DFT (r2SCAN) run on RhCo₃Zn₄ [P4/mmm], same cell size and shape as RhPt₃Zn₄ finished: magnetic moment per atom = 0.6 Bohr magnetons per atom
PET-OMat-S (machine-learned potential) run on Nb4VCrC2N4 [Cm] finished: Voigt–Reuss–Hill shear modulus = 184.5 GPa, Young's modulus (Voigt–Reuss–Hill average) = 460.7 GPa, highest Γ-point phonon frequency of the simulation cell = 686.0 cm^-1, mixing energy relative to Nb₂VCN₂ and Nb₂CrCN₂ in the Amm2 structure = -2.657 meV/atom, isotropic Poisson ratio (VRH) = 0.248, longitudinal acoustic velocity (polycrystalline average) = 8.647 km/s
DFT (LDA) run on GaAlSe₂ [P6̄m2] finished: min. optical phonon freq. at Γ (imag. as negative) = 20.48 cm^-1
hybrid DFT (HSE06) run on KRbMg₂Bi₂ [P4mm] finished: calculated minimum vertical band gap = 0.969 eV
DFT (LDA) run on 2H-WSe₂ [P6₃/mmc], [112̄0], [0001] shear strain component = +4.5% finished: calculated E_g = 0.8 eV; vs lab value: unstrained WSe2 (P63/mmc): band gap 1.25 eV (an indirect gap, at an unstated temperature)
HISS run on TiCu₂Sb [P4/mmm] finished: min. optical phonon freq. at Γ (imag. as negative) = 103.6 cm^-1
DFT (LDA) run on Co₂RuSn [Fm3̄m] finished: electronic density of states near the Fermi level (within about 0.2 eV) = 1.737 states/eV per atom, ⟨v_F⟩ = 1.767 10⁵ m/s, spin polarization ratio near the Fermi energy = -62.72 %, largest atomic spin magnetic moment = 1.229 μB
PBEsol+SOC run on Mn₄Rh₄BiSb₃ [P4̄3m] finished: magnetic moment per atom = 1.1 Bohr magnetons per atom
DFT (LDA) run on r-BN, +1% [112̄0] uniaxial strain finished: calculated minimum vertical band gap = 4.525 eV; vs lab value: BN (hexagonal (h-BN), P63/mmc): smallest direct gap 6.4 eV (film, 300 K, photocurrent spectroscopy)
rVV10 run on La₄TeSe₃At₄ [Cm] finished: bulk modulus K = 24 GPa
hybrid DFT (HSE06) run on Al4P3N [Pm-3m] finished: transverse wave speed c_T in a polycrystalline solid = 5.150 km/s, θ_D^el = 702.4 K
AM05 run on Co₂In₃ [P3̄m1] finished: heat of formation = 0.0 eV atom⁻¹